First-principles data

With DFT-PBEsol, we obtain for In3NAs2 (P3m1) (-2% biaxial strain in the (10-10) plane) a softest optical mode frequency at q = 0 (negative if unstable) of 29.82 cm-1.
With TPSS, we obtain for tetragonal ZnGa₂SiN₄ (I-42m) a computed band gap of 2.52 eV.
With DFT-r2SCAN, we obtain for tetragonal silver copper bismuth antimonide (Ag₂Cu₂BiSb) (P-4m2) a volume per atom of 20.2 Å³ per atom.
Calculations on zinc-blende AlP (F-43m) (+1% biaxial strain in the (110) plane) with TASK yield a computed E_g (direct) of 4.661 eV. When unstrained AlP (zincblende, F-43m) is measured, the smallest direct gap is 3.63 eV (4 K, optical).
Calculations on monoclinic BiIn₂SbTe₆ (Pm) (+1.5% biaxial strain in the (001) plane) with rVV10 yield a softest optical mode frequency at q = 0 (negative if unstable) of 22.37 cm-1.
Calculations on tetragonal Al₄SnAs₂Se (I-42m) with DFT-PBEsol yield a Debye temperature from elastic wave velocities of 323.8 K.
Calculations on Zn3MoO6 (R3) (+1% biaxial strain in the (0001) plane) with DFT-r2SCAN yield a total (electronic + ionic) dielectric constant of 27.8.
Calculations on cubic tantalum ruthenium arsenide (TaRuAs) (F-43m) (+3% biaxial strain in the (111) plane) with GW (G0W0 from r2SCAN) yield a computed E_g (direct) of 0.985 eV.
Calculations on Li2O (P42/mnm) (-0.75% uniaxial strain along [100]) with DFT-PBEsol (remark: without LO-TO splitting) yield a top zone-centre optical mode of 696 cm-1. In experiments on unstrained Li2O (antifluorite, Fm-3m), the highest zone-centre phonon is 520 cm⁻¹ (powder, Raman spectroscopy).
With DFT-PBEsol, we obtain for tetragonal Mn₃Pt₂ intermetallic (P4/mmm) (on the lattice of Mn3Ni2) a net magnetic moment μ of 1.56 Bohr magnetons per atom.
Calculations on epsilon-Ag3Sn (Pmmn) (-0.75% uniaxial strain along [010]) with DFT-PBEsol yield an energy difference ΔE with respect to the unstrained lattice of 0.263 meV atom⁻¹ and a uniaxial tensile stress (negative in compression) of -0.697 GPa.
With TASK, we obtain for TiGeSi2O8 (Immm) an orientationally averaged effective hole mass (harmonic average) of 1.470 m₀.